| Formula | Symmetry | Case | Functional | Remark | Result | expt. |
|---|---|---|---|---|---|---|
| ordered ZrS1.5Se0.5 | - | nanosheet | MACE-MPA-0 (machine-learned potential) | - | heat of formation -1.48 eV per atom | - |
| Al2O3 | R3m | - | MACE-MPA-0 (machine-learned potential) | - | mean atomic volume 9.3 A^3/atom | Al2O3 (R-3c): volume = 8.47 Å³/atom (diffraction) |
| ordered Na0.5Li0.5YS2 | P-1 | P-1 order | MACE-MPA-0+D3(BJ) (machine-learned potential) | - | bulk modulus 54 GPa | - |
| LiAs | P4/mmm | - | LAK | - | mean atomic volume 16.4 A^3/atom | LiAs (P21/c): volume = 18.01 Å³/atom (diffraction) |
| ferroelectric orthorhombic HfO2 | - | +2.4% uniaxial strain along [100] | PBEsol | without LO-TO splitting | highest phonon wavenumber at q = 0 (without LO–TO splitting) 722 cm⁻¹ | unstrained HfO2 (P21/c): highest zone-centre phonon = 773 cm⁻¹ (Raman scattering) |
| 2H-WS2 | P63/mmc | - | vdW-DF-cx | - | mean atomic volume 17.6 A^3/atom | volume = 17.68 Å³/atom (diffraction) |
| HfSSe | - | nanosheet | LDA | - | lattice parameter a 3.620 Å; cell parameter along the b axis 18.80 Å; average distance from each atom to its closest neighbor 2.546 Å; thickness d from the bottommost to the topmost atom 3.173 Å | - |
| ordered Mg0.4Cd0.6S0.8Se0.2 | R3m | - | SevenNet-0 (machine-learned potential) | - | C44 10.10 GPa | - |
| ordered Mo0.5W0.5Te2 | P-6m2 | - | optB86b-vdW | doubtful | orientationally averaged effective hole mass (harmonic average) 1.406 m₀ | - |
| Pt3PdGe2Si2 | Pm | +1.5% biaxial strain in the (010) plane | r²SCAN | - | first-shell Pt bond distance (max.) 3.145 Å; relative change in the (010) interplanar spacing -1.675 % | - |
| ordered TiS1.5Se0.5 | - | nanosheet, -2% uniaxial strain along a shortest lattice vector | LDA | - | lattice parameter a 3.224 Å; cell parameter along the b axis 5.738 Å; average distance from each atom to its closest neighbor 2.384 Å; thickness d from the bottommost to the topmost atom 3.150 Å; minimum distance from Ti to its nearest neighbors 2.344 Å; first-shell Ti bond distance (max.) 2.575 Å | - |
| GeTiO3 | P4mm | - | r²SCAN+rVV10+SOC | - | mean atomic volume 12.3 A^3/atom | - |